With SOGGA, we obtain for ordered Mg₀.₅Hg₀.₅S in I4̄2d a theoretical maximum gap around the Fermi energy of 1.205 eV and a theoretical occupied-unoccupied gap of 1.205 eV.

As measured, undoped ZnGeP2 (I-42d) has a band gap of 2.2 eV. With r2SCAN, we obtain for Si_Zn in chalcopyrite-type ZnGeP₂ (1/8 substitution) a theoretical maximum gap around the Fermi energy of 0.607 eV and a theoretical occupied-unoccupied gap of 0.000 eV.

Calculations on Se substituting for Te (site 1 of 2) in BaCu2Te2 in Pnma (1 in 16) with GW (G0W0@r²SCAN) yield a theoretical maximum gap around the Fermi energy of 1.017 eV and a theoretical occupied-unoccupied gap of 1.017 eV.

With HSE06@PBE, we obtain for neutral v_H in perovskite CsCaH₃ in Pm3̄m (40-atom supercell) a theoretical maximum gap around the Fermi energy of 2.965 eV, a theoretical occupied-unoccupied gap of 1.183 eV, a total spin magnetic moment of the cell of 1 Bohr magnetons and a largest local magnetic moment (spin contribution) of 0.029 Bohr magnetons.

Calculations on neutral v_Se (next to 1 Ti and 2 Zr) in Zr₂TiSn₂Se₁₀ in C2/m (30-atom supercell) with HSE06+D3(BJ) yield a theoretical maximum gap around the Fermi energy of 0.871 eV and a theoretical occupied-unoccupied gap of 0.000 eV.

With HSE06, we obtain for LaZn₃N₃ in P6₃/mmc a theoretical maximum gap around the Fermi energy of 1.925 eV and a theoretical occupied-unoccupied gap of 1.925 eV.

Calculations on Mg₂Al₂Se₃Te₂ in P3̄m1 with r2SCAN yield a theoretical maximum gap around the Fermi energy of 2.254 eV and a theoretical occupied-unoccupied gap of 2.254 eV.

With HSE06, we obtain for Hg substituting for Zn in LiNbO3-type ZnGeO3 in R3c (1 in 14) a theoretical maximum gap around the Fermi energy of 3.483 eV and a theoretical occupied-unoccupied gap of 3.483 eV.

With WC, we obtain for a two-dimensional (2D) nanosheet of LuHCl a theoretical maximum gap around the Fermi energy of 2.325 eV and a theoretical occupied-unoccupied gap of 0.000 eV.

Calculations on neutral v_F (next to 1 Li, 1 Na and 2 Y) in NaLiY₂F₈ in Cmcm (24-atom supercell) with LDA yield a theoretical maximum gap around the Fermi energy of 5.428 eV and a theoretical occupied-unoccupied gap of 0.291 eV.

Calculations on Tl_Ge in Cd₂GeAs₄ in Pnma (1/4 substitution) with HSE06 (remark: doubtful: the k-points may have missed a band edge, or a crossing of bands) yield a theoretical maximum gap around the Fermi energy of 0.700 eV.

With r²SCAN+D3(BJ)-ATM, we obtain for Mg_Al (site 5 of 7) in Al₇As₆Sb in Cm (1/21 substitution) a theoretical maximum gap around the Fermi energy of 1.316 eV and a theoretical occupied-unoccupied gap of 0.000 eV.

Calculations on LiZrRhPb in F4̄3m with LDA yield a theoretical maximum gap around the Fermi energy of 1.314 eV and a theoretical occupied-unoccupied gap of 1.314 eV.

Experimentally, undoped GeO2 (rutile, P42/mnm) has a band gap of 4.68 eV (10 K, optical absorption). With HSE06, we obtain for W substituting for Ge in rutile GeO2 in P42/mnm (1 in 16) a theoretical maximum gap around the Fermi energy of 1.747 eV, a theoretical occupied-unoccupied gap of 0.889 eV, a total spin magnetic moment of the cell of 2 Bohr magnetons and a largest local magnetic moment (spin contribution) of 1.062 Bohr magnetons.

Calculations on neutral Te_Cd in Mg₂CdZnTe₄ in R3m (32-atom supercell) with HSE06 yield a theoretical maximum gap around the Fermi energy of 1.169 eV and a theoretical occupied-unoccupied gap of 1.169 eV.

Calculations on ordered Sr₀.₂₅Ca₀.₇₅O in Pm3̄m with DSH yield a theoretical maximum gap around the Fermi energy of 6.852 eV and a theoretical occupied-unoccupied gap of 6.852 eV.

With LDA, we obtain for Sr₄Ta₂PN₅ in C2/c (two widely spaced dopants) a theoretical maximum gap around the Fermi energy of 1.890 eV and a theoretical occupied-unoccupied gap of 1.890 eV.

With PBEsol+D3, we obtain for KBiSeTe in R3m a theoretical maximum gap around the Fermi energy of 1.166 eV and a theoretical occupied-unoccupied gap of 1.166 eV.

With DD-r²SCANH, we obtain for a neutral Mo interstitial in MoI3 in Pmmn (32-atom cell) a theoretical maximum gap around the Fermi energy of 1.918 eV, a theoretical occupied-unoccupied gap of 1.918 eV, a total spin magnetic moment of the cell of 0.000 Bohr magnetons and a largest local magnetic moment (spin contribution) of 2.401 Bohr magnetons.

With DSH, we obtain for Br_S in tolovkite (IrSbS) in P2₁3 (1/8 substitution) (remark: doubtful) a theoretical maximum gap around the Fermi energy of 1.496 eV, a total spin magnetic moment of the cell of 0.250 Bohr magnetons and a largest local magnetic moment (spin contribution) of 0.050 Bohr magnetons.

Calculations on neutral v_O (1-fold site) in RbNbAsO₅Cl in P4/nmm (36-atom supercell) with HSE06 yield a theoretical maximum gap around the Fermi energy of 3.023 eV, a theoretical occupied-unoccupied gap of 1.709 eV, a total spin magnetic moment of the cell of 2 Bohr magnetons and a largest local magnetic moment (spin contribution) of 1.142 Bohr magnetons.

Calculations on neutral v_Zn (next to 3 S and 1 Se) in Cd₂Zn₃S₂Se₃ in Cm (30-atom supercell) with r2SCAN (remark: doubtful: the moment doesn't fit the electron count, so bands are partly filled on this k-mesh) yield a theoretical maximum gap around the Fermi energy of 1.570 eV and a theoretical occupied-unoccupied gap of 0.000 eV.

Calculations on a neutral O vacancy (site 12 of 12) in CdGa5Al5O16 in Cm (27-atom cell) with HSE06 yield a theoretical maximum gap around the Fermi energy of 3.001 eV and a theoretical occupied-unoccupied gap of 3.001 eV.

With HSE06, we obtain for Sb substituting for Ru (site 2 of 3) in Ca2Ru3O8 in P1 (1 in 6) a theoretical maximum gap around the Fermi energy of 1.018 eV, a theoretical occupied-unoccupied gap of 1.018 eV, a total spin magnetic moment of the cell of 5 Bohr magnetons and a largest local magnetic moment (spin contribution) of 1.249 Bohr magnetons.